First-principles data

PdTe2 (P-3m1) / GGA-PBEsol / calculated energy band gap 0.00 eV; vs expt.: band gap 0 eV (a metal, no gap)
Ba2ZnN2 (I4/mmm) / GGA-PBEsol / ρ_calc 5.577 g cm⁻³ / average nearest-neighbour interatomic distance 2.135 Å / unit-cell parameter a 4.131 Å / c lattice constant 12.84 Å / ⟨d⟩ from the Ba site to its 5 NNs 2.863 Å; vs expt.: a = 4.152, c = 13.055 Å (diffraction)
AgCuAl3 (P3m1) / GGA-PBEsol (remark: without LO-TO splitting) / maximum zone-center phonon frequency (no LO-TO splitting) 336 cm⁻¹
rock-salt YSe (Fm-3m) / r²SCAN / e-ph coupling constant 1.068 / mean free path le of conduction electrons at 300 K 2.569 nm
hcp Zn (P63/mmc), at 20 GPa / GGA-PBEsol / ΔV/V -15.11 %
defect chalcopyrite CdAl2Se4 (I-4) / PET-OMAD-S (machine-learned potential) (remark: without LO-TO splitting) / maximum zone-center phonon frequency (no LO-TO splitting) 367 cm⁻¹
La3Cd2Hg (P-3m1) / DFT-LDA / DOS near EF (about ±0.4 eV) 1.067 states/eV per atom
rock-salt BeO / GGA-PBEsol / ρ_calc 3.499 g cm⁻³ / average nearest-neighbour interatomic distance 1.811 Å / unit-cell parameter a 3.621 Å / d_min(Be–any atom) 1.811 Å; vs expt.: BeO (alpha, hexagonal, P63mc): density 3 g/cm³
Au2CuIn (P-6m2) / PET-OMAD-S (machine-learned potential) / shear modulus (VRH average) 21.44 GPa / Hill-averaged Young's modulus 60.66 GPa / elastic modulus C11 132.3 GPa / elastic modulus C12 110.2 GPa / elastic modulus C13 107.0 GPa / elastic modulus C33 158.5 GPa
KZnAs (P63/mmc) / PW91 / calculated energy band gap 0.42 eV
Cd3SnTe4 (P4/mmm) / GGA-PBEsol / DOS near EF (about ±0.2 eV) 0.287 states/eV per atom / shear modulus (VRH average) 24.15 GPa / Hill-averaged Young's modulus 63.09 GPa / elastic modulus C11 82.37 GPa / elastic modulus C12 50.31 GPa / elastic modulus C13 27.29 GPa
rock-salt CaS (Fm-3m), +2.4% biaxial strain in the (001) plane / GLLB-SC / calculated smallest valence-to-conduction band gap at the same k-point 5.427 eV; vs expt.: unstrained CaS (NaCl structure, Fm-3m): smallest direct gap 5.34 eV (2 K, at X)
TiAl2 (Cmcm) / GGA-PBEsol (remark: without LO-TO splitting) / maximum zone-center phonon frequency (no LO-TO splitting) 346 cm⁻¹
CuPt-type InGaAs2 / HSE / calculated energy band gap 0.48 eV; vs expt.: Ga0.5In0.5As (alloy, F-43m): band gap 0.72 eV (polycrystal, 300 K, direct, n = 5e16 to 2.5e18 cm-3, photoconductivity)
Be5Co (F-43m) / DFT-LDA / volume 7.7 Å³/atom
rock-salt NaBr, [001] axis strained uniaxially by -1% / WC / strain energy 0.370 meV/atom / axial stress under uniaxial loading (tensile positive) -0.435 GPa
InAu2Sb (P-6m2) / GGA-PBEsol / formation energy from the elements -0.16 eV atom⁻¹
K2PtCl6-type Rb2TiCl6 / r2SCANh / calculated energy band gap 3.27 eV
antifluorite Na2Se (Fm-3m), +2% (001) biaxial strain / SevenNet-0 (machine-learned potential) / strain energy 3.035 meV/atom / direction-averaged in-plane stress σip (positive for tension) 0.881 GPa
tetragonal GeO2, +1% (001) biaxial strain / GGA-PBEsol / unit-cell parameter a 4.475 Å / c lattice constant 2.868 Å / ρ_calc 6.050 g cm⁻³ / average nearest-neighbour interatomic distance 1.883 Å / min. Ge–1NN distance 1.883 Å / longest center-to-vertex distance in the Ge coordination polyhedron 1.943 Å; vs expt.: unstrained GeO2 (P42/mnm): a = 4.395, c = 2.86 Å (X-ray diffraction); unstrained GeO2 (tetragonal, P42/mnm): density 6.239 g/cm³ (298 K)
B2 ScCu / GGA-PBEsol / bulk modulus B 97 GPa
Al2TaRu3 (P4/mmm) / GGA-PBEsol / lowest zone-center optical phonon frequency (negative if imaginary) 92.09 cm⁻¹ / basal-plane resistivity due to electron-phonon scattering at 300 K 8.733 μΩ-cm / ρph(300 K) along c 9.328 μΩ-cm / e-ph coupling constant 0.203 / mean free path le of conduction electrons at 300 K 17.01 nm
rock-salt SrS (Fm-3m) / GW (G₀W₀@PBE) / calculated smallest valence-to-conduction band gap at the same k-point 4.564 eV; vs expt.: smallest direct gap 4.83 eV (NaCl type, single crystal, 2 K, direct gap at X point)
SrZn5 (P6/mmm) / LDA (VWN) / calculated energy band gap 0.00 eV
γ-TiAl / DFT-LDA / basal-plane ρλ 7.773 10⁻¹⁶ Ω m² / ρλ along the c-axis 10.02 10⁻¹⁶ Ω m²
TiTaW2 (P4/mmm) / PET-OMAD-S (machine-learned potential) / formation energy from the elements 0.00 eV atom⁻¹
SiC (Cmmm) / GFN1-xTB (tight binding) / volume 15.3 Å³/atom; vs expt.: SiC (R3m): volume 10.35 Å³/atom (diffraction)
CsO3Br (R3m) / LAK / calculated energy band gap 4.56 eV
Be3HgTe4 (P-43m) / PET-OMAD-S (machine-learned potential) / bulk modulus B 54 GPa
D022 TiAl3 / RPBE / DOS near EF (about ±0.4 eV) 0.453 states/eV per atom
Na3As-type Na3P, -1% (0001) biaxial strain / PBEsol+D3(BJ) / volume 21.2 Å³/atom; vs expt.: unstrained Na3P (P63/mmc): volume 23.32 Å³/atom (165 K, diffraction)
TaVC2 (P-3m1) / GGA-PBEsol / intrinsic resistivity at 300 K 30.9 μΩ-cm